{"compound": "NaCaVO₄", "space_group": "Cmcm, No. 63", "system": "W on the vanadium site (W_V), 1 in every 4 substituted", "method": "hybrid DFT (HSE06)", "theoretical widest gap in the density of states around EF [eV]": 3.949, "theoretical energy gap between occupied and unoccupied states [eV]": 0.000, "total spin moment ms of the cell [μB]": 1, "maximum local spin moment [μB]": 0.409}
{"compound": "BeZn7Te8", "space_group": "Amm2", "method": "hybrid DFT (HSE06)", "theoretical widest gap in the density of states around EF [eV]": 2.475, "theoretical energy gap between occupied and unoccupied states [eV]": 2.475}
{"compound": "Sr₂CrNbO₆", "space_group": "C2/m, No. 12", "system": "F on the O site (F_O) (5-fold site), 1 in every 18 substituted", "experiment": "undoped Sr2CrNbO6 (Fm-3m): band gap = 2.36 eV (diffuse reflectance)", "method": "DFT (r2SCAN)", "remark": "not the ground state", "theoretical widest gap in the density of states around EF [eV]": 1.412, "theoretical energy gap between occupied and unoccupied states [eV]": 0.000}
{"compound": "rock-salt potassium bromide", "system": "neutral Br vacancy (V_Br), cell size N_atoms = 54", "experiment": "undoped KBr (Fm-3m): band gap = 7.3 eV (threshold of recombination-luminescence excitation)", "method": "hybrid DFT (HSE06)", "theoretical widest gap in the density of states around EF [eV]": 4.329, "theoretical energy gap between occupied and unoccupied states [eV]": 0.775, "total spin moment ms of the cell [μB]": 1, "maximum local spin moment [μB]": 0.008}
{"compound": "Li₂H₆PtO₆", "space_group": "P-3, No. 147", "method": "HSE06+D3(BJ)", "theoretical widest gap in the density of states around EF [eV]": 4.446, "theoretical energy gap between occupied and unoccupied states [eV]": 4.446}
{"compound": "2H delafossite silver aluminum oxide", "experiment": "AgAlO2 (Pna21): band gap = 2.95 eV (powder)", "method": "SCAN", "theoretical widest gap in the density of states around EF [eV]": 1.839, "theoretical energy gap between occupied and unoccupied states [eV]": 1.839}
{"compound": "Cd₆HgSeTe₆", "space_group": "R3m, No. 160", "method": "mBEEF", "theoretical widest gap in the density of states around EF [eV]": 0.425, "theoretical energy gap between occupied and unoccupied states [eV]": 0.425}
{"compound": "Ba5Ta4O15", "space_group": "P-3m1", "system": "Au substituting for Ta (3-fold site), 1 in 4", "experiment": "undoped Ba5Ta4O15 (layered perovskite type, P-3m1): band gap = 3.9 eV (powder)", "method": "hybrid DFT (HSE06)", "theoretical widest gap in the density of states around EF [eV]": 3.004, "theoretical energy gap between occupied and unoccupied states [eV]": 3.004}
{"compound": "Zn₃Se₂Te", "space_group": "C222, No. 21", "method": "DFT (r2SCAN)", "theoretical widest gap in the density of states around EF [eV]": 1.591, "theoretical energy gap between occupied and unoccupied states [eV]": 1.591}
{"compound": "NaGeCl3", "space_group": "R3c", "system": "neutral Ge vacancy, 30-atom cell", "method": "hybrid DFT (HSE06)", "remark": "doubtful", "theoretical widest gap in the density of states around EF [eV]": 2.503}
{"compound": "In4GaAlN6", "space_group": "P3", "method": "DD-PBE0", "theoretical widest gap in the density of states around EF [eV]": 1.448, "theoretical energy gap between occupied and unoccupied states [eV]": 1.448}
{"compound": "ilmenite-type zinc metastannate", "space_group": "R-3, No. 148", "system": "Fe on the Sn site (Fe_Sn), 1 in every 8 substituted", "experiment": "undoped ZnSnO3 (R-3): band gap = 3.7 eV (powder, optical absorption)", "method": "M08-SO", "remark": "doubtful: the run may have ended in a false, metastable or unconverged electronic or spin state", "theoretical widest gap in the density of states around EF [eV]": 5.338, "theoretical energy gap between occupied and unoccupied states [eV]": 5.338, "total spin moment ms of the cell [μB]": 2, "maximum local spin moment [μB]": 2.678}
{"compound": "ordered In₀.₆Ga₀.₄P₀.₈As₀.₂", "space_group": "I-4m2, No. 119", "system": "Cd on the In site (Cd_In) (next to 2 As and 2 P), 1 in every 9 substituted", "method": "hybrid DFT (HSE06)", "theoretical widest gap in the density of states around EF [eV]": 1.244, "theoretical energy gap between occupied and unoccupied states [eV]": 0.000}
{"compound": "wurtz-kesterite Li₂ZnGeSe₄", "experiment": "band gap = 1.86 eV (monoclinic)", "method": "DFT (r2SCAN)", "theoretical widest gap in the density of states around EF [eV]": 2.291, "theoretical energy gap between occupied and unoccupied states [eV]": 2.291}
{"compound": "chalcopyrite zinc tin phosphide", "space_group": "I-42d, No. 122", "system": "Ta on the Sn site (Ta_Sn), 1 in every 8 substituted", "experiment": "undoped ZnSnP2 (I-42d): band gap = 1.66 eV", "method": "MS1", "theoretical widest gap in the density of states around EF [eV]": 0.714, "theoretical energy gap between occupied and unoccupied states [eV]": 0.000}
{"compound": "SrHOBr", "space_group": "C2/m, No. 12", "system": "N on the O site (N_O), 1 in every 8 substituted", "method": "DD-RSH-CAM", "remark": "doubtful", "theoretical widest gap in the density of states around EF [eV]": 5.289}
{"compound": "magnesium orthosilicate", "space_group": "P-3m1, No. 164", "system": "Co on the Si site (Co_Si), 1 in every 6 substituted", "experiment": "undoped Mg2SiO4 (Pnma): optical gap = 8.4 eV (optical absorption and reflectivity)", "method": "RS-DDH", "remark": "doubtful", "theoretical widest gap in the density of states around EF [eV]": 5.024}
{"compound": "InGa3As4", "space_group": "Pmm2", "system": "neutral As-on-Ga antisite (site 1 of 2), 32-atom cell", "experiment": "In0.25Ga0.75As (alloy, F-43m): band gap = 1.18 eV (film, strained on GaAs, optical measurement)", "method": "hybrid DFT (HSE06)", "theoretical widest gap in the density of states around EF [eV]": 0.568, "theoretical energy gap between occupied and unoccupied states [eV]": 0.568}
{"compound": "MgCu₂F₈", "space_group": "I422, No. 97", "system": "Zn on the Cu site (Zn_Cu), 1 in every 8 substituted", "method": "DFT (PBEsol)", "remark": "doubtful", "theoretical widest gap in the density of states around EF [eV]": 0.880}
{"compound": "Ba₃NiO₄", "space_group": "R-3c, No. 167", "system": "Ti on the Ni site (Ti_Ni), 1 in every 4 substituted", "method": "BLYP", "remark": "doubtful: the run may have ended in a false, metastable or unconverged electronic or spin state", "theoretical widest gap in the density of states around EF [eV]": 0.750, "theoretical energy gap between occupied and unoccupied states [eV]": 0.000}
{"compound": "WAlO₄", "space_group": "C2/m, No. 12", "system": "vanadium on the Al site, 1 in every 8 substituted", "method": "r2SCAN+rVV10", "theoretical widest gap in the density of states around EF [eV]": 0.682, "theoretical energy gap between occupied and unoccupied states [eV]": 0.682}
{"compound": "hexagonal β-CuCNS", "system": "Se on the N site (Se_N), 1 in every 8 substituted", "experiment": "undoped CuCNS (P63mc): band gap = 3.6 eV", "method": "hybrid DFT (HSE06)", "theoretical widest gap in the density of states around EF [eV]": 1.731, "theoretical energy gap between occupied and unoccupied states [eV]": 0.000, "total spin moment ms of the cell [μB]": 1, "maximum local spin moment [μB]": 0.360}
{"compound": "K3ReC4N4O2", "space_group": "P-1", "method": "DFT (r2SCAN)", "theoretical widest gap in the density of states around EF [eV]": 2.835, "theoretical energy gap between occupied and unoccupied states [eV]": 2.835}
{"compound": "KBi₂SbO₆", "space_group": "R3, No. 146", "system": "P on the Sb site (P_Sb), 1 in every 4 substituted", "method": "r2SCAN+SOC", "remark": "doubtful: the cells may differ in a second way, such as a distortion that only some of them made, so their differences needn't come from the stated change", "theoretical widest gap in the density of states around EF [eV]": 2.755, "theoretical energy gap between occupied and unoccupied states [eV]": 2.755}
{"compound": "Sc3In2Al3N8", "space_group": "R3m", "system": "Cd substituting for In (site 2 of 2), 25% Cd", "method": "DFT (r2SCAN)", "remark": "doubtful", "theoretical widest gap in the density of states around EF [eV]": 0.402}
{"compound": "hexagonal yttrium indium oxide", "space_group": "P6₃cm, No. 185", "system": "Tl on the In site (Tl_In), 1 in every 6 substituted", "experiment": "undoped YInO3 (P63cm): band gap = 3.8 eV (powder, diffuse reflectance edge)", "method": "DFT (r2SCAN)", "theoretical widest gap in the density of states around EF [eV]": 2.323, "theoretical energy gap between occupied and unoccupied states [eV]": 2.323}
{"compound": "ordered Mg₀.₂₅Cd₀.₂₅Zn₀.₅O", "space_group": "Pmm2, No. 25", "system": "neutral O vacancy (V_O) (next to 2 Mg and 2 Zn), cell size N_atoms = 32", "method": "hybrid DFT (HSE06)", "theoretical widest gap in the density of states around EF [eV]": 2.163, "theoretical energy gap between occupied and unoccupied states [eV]": 2.163}
{"compound": "ZnVO3", "space_group": "Cmcm", "system": "N substituting for O (4-fold site), 1 in 18", "method": "DFT (r2SCAN)", "theoretical widest gap in the density of states around EF [eV]": 0.804, "theoretical energy gap between occupied and unoccupied states [eV]": 0.598}
{"compound": "Pb₇Se₂Te₅", "space_group": "P-1, No. 2", "system": "Bi on the Pb site (Bi_Pb) (site 1 of 4), 1 in every 14 substituted", "method": "HLE16", "theoretical widest gap in the density of states around EF [eV]": 1.284, "theoretical energy gap between occupied and unoccupied states [eV]": 0.000}
{"compound": "copper(I) dicyanamide", "space_group": "Cmcm, No. 63", "system": "As on the Cu site (As_Cu), 1 in every 6 substituted", "method": "rev-vdW-DF2", "remark": "doubtful: the moment doesn't fit the electron count, so bands are partly filled on this k-mesh", "theoretical widest gap in the density of states around EF [eV]": 1.115, "theoretical energy gap between occupied and unoccupied states [eV]": 0.000}
{"compound": "chalcopyrite silver aluminium telluride", "system": "Pb on the Ag site (Pb_Ag), 1 in every 8 substituted", "experiment": "undoped AgAlTe2 (I-42d): band gap = 2.3 eV", "method": "DFT (LDA)", "theoretical widest gap in the density of states around EF [eV]": 0.666, "theoretical energy gap between occupied and unoccupied states [eV]": 0.000}
{"compound": "platinum pernitride", "space_group": "Pa-3, No. 205", "system": "Be on the Pt site (Be_Pt), 1 in every 8 substituted", "method": "DFT (r2SCAN)", "theoretical widest gap in the density of states around EF [eV]": 1.067, "theoretical energy gap between occupied and unoccupied states [eV]": 0.000}